Calculated properties

r2SCAN+rVV10 predicts that Ca3Bi6Te2Cl8 (C2/m) (spin polarization neglected) has a cell volume per atom of 31 Å³ per atom.
r²SCAN predicts that Fe11Al5O24 (P1) has a cell volume per atom of 10 Å³ per atom.
r2SCAN+U predicts that NiMnV2O6 (P1) has a cell volume per atom of 10 Å³ per atom.
r2SCAN+rVV10 gives PbO·2H2O (Cmc21) a cell volume per atom of 11 Å³ per atom.
r²SCAN gives AgMgO2 (I4/mcm) a cell volume per atom of 12 Å³ per atom.
Experimentally, CaSiO3 (P-1) has a volume of 12.56 Å³/atom (diffraction). r²SCAN gives cubic calcium metasilicate perovskite a cell volume per atom of 9 Å³ per atom.
r2SCAN+rVV10 predicts that PbTa2O5F2 (Fmm2) has a cell volume per atom of 13 Å³ per atom.
Experiment gives HfW2 (Fd-3m) a volume of 18.16 Å³/atom (diffraction). r2SCAN+rVV10 predicts that C15 HfW2 (Fd-3m) has a cell volume per atom of 18 Å³ per atom.